DFT results

Y2MnCo2Ni (space group C2/m)
functional: r2SCAN
site magnetic moment (max.): 3.33 μB
saturation magnetisation μ_0M_s: 0.60 T
spin polarization ratio at the Fermi energy (absolute value): 50 %
energy advantage of parallel spin alignment over the best alternative arrangement: 24 meV per magnetic atom

lead uranium bromide (PbUBr) (space group P4/nmm)
functional: r2SCAN+rVV10
site magnetic moment (max.): 2.89 μB
saturation magnetisation μ_0M_s: 0.00 T
spin polarization ratio at the Fermi energy (absolute value): 0.0 %
energy advantage of parallel spin alignment over the best alternative arrangement: -14 meV per magnetic atom

Co1 Cr1 O5 P1 (space group C2/c)
functional: r2SCAN
site magnetic moment (max.): 2.58 μB
saturation magnetisation μ_0M_s: 0.00 T
energy advantage of parallel spin alignment over the best alternative arrangement: -31 meV per magnetic atom

CsFeSiO4 (space group Pna21)
functional: r2SCAN+U
site magnetic moment (max.): 3.80 μB
saturation magnetisation μ_0M_s: 0.00 T
energy advantage of parallel spin alignment over the best alternative arrangement: -14 meV per magnetic atom

barium chromium tin oxide (Ba3CrSn2O9) (space group C2/m)
functional: r2SCAN+U
site magnetic moment (max.): 1.74 μB
saturation magnetisation μ_0M_s: 0.00 T
energy advantage of parallel spin alignment over the best alternative arrangement: -1 meV per magnetic atom

LiUCu2P2 (space group P-3m1)
functional: PBE
site magnetic moment (max.): 2.20 μB
saturation magnetisation μ_0M_s: 0.35 T
spin polarization ratio at the Fermi energy (absolute value): 59 %
energy advantage of parallel spin alignment over the best alternative arrangement: 4 meV per magnetic atom

ThNi2Pt3 (space group P6/mmm)
functional: r2SCAN
site magnetic moment (max.): 0.36 μB
saturation magnetisation μ_0M_s: 0.11 T
spin polarization ratio at the Fermi energy (absolute value): 21 %
energy advantage of parallel spin alignment over the best alternative arrangement: 5 meV per magnetic atom

Cr2F7 (space group Imma)
functional: r2SCAN+U
site magnetic moment (max.): 2.39 μB
saturation magnetisation μ_0M_s: 0.19 T
energy advantage of parallel spin alignment over the best alternative arrangement: -9 meV per magnetic atom

Mn-Fe-Pd compound MnFePd2 (space group I4/mmm)
functional: r2SCAN
site magnetic moment (max.): 4.09 μB
saturation magnetisation μ_0M_s: 0.00 T
spin polarization ratio at the Fermi energy (absolute value): 0.0 %
energy advantage of parallel spin alignment over the best alternative arrangement: -72.5 meV per magnetic atom

titanium vanadium fluoride (TiVF6) (space group R-3)
functional: r2SCAN+rVV10
site magnetic moment (max.): 1.98 μB
saturation magnetisation μ_0M_s: 0.34 T
energy advantage of parallel spin alignment over the best alternative arrangement: 22 meV per magnetic atom

cobalt chromium oxide (CoCr2O6) (space group P42/mnm)
functional: r2SCAN+U
site magnetic moment (max.): 1.74 μB
saturation magnetisation μ_0M_s: 0.42 T
spin polarization ratio at the Fermi energy (absolute value): 100 %
energy advantage of parallel spin alignment over the best alternative arrangement: 123 meV per magnetic atom

nickel tungstate (space group Cmcm)
functional: r2SCAN+U
site magnetic moment (max.): 1.71 μB
saturation magnetisation μ_0M_s: 0.00 T
energy advantage of parallel spin alignment over the best alternative arrangement: -2 meV per magnetic atom
measured: NiWO4 (P2/c): ordered moment = 2.25 μB (single crystal, for Ni, single-crystal neutron diffraction)

Co4 Ge1 Mg2 O8 (space group I4/mmm)
functional: r2SCAN+U
site magnetic moment (max.): 2.58 μB
saturation magnetisation μ_0M_s: 0.00 T
energy advantage of parallel spin alignment over the best alternative arrangement: -71 meV per magnetic atom

cobalt zinc hydride (CoZnH3) (space group Pm-3m)
functional: r2SCAN
site magnetic moment (max.): 0.91 μB
saturation magnetisation μ_0M_s: 0.00 T
energy advantage of parallel spin alignment over the best alternative arrangement: -50 meV per magnetic atom

cobalt vanadium oxide (Co3V2O10) (space group R-3m)
functional: r2SCAN
remark: the magnetic order is undecided
site magnetic moment (max.): 0.24 μB
saturation magnetisation μ_0M_s: 0.06 T
spin polarization ratio at the Fermi energy (absolute value): 100 %
energy advantage of parallel spin alignment over the best alternative arrangement: 0.0 meV per magnetic atom

potassium chromium sulfide (K2CrS2) (space group Immm)
functional: r2SCAN
site magnetic moment (max.): 3.36 μB
saturation magnetisation μ_0M_s: 0.00 T
energy advantage of parallel spin alignment over the best alternative arrangement: -4 meV per magnetic atom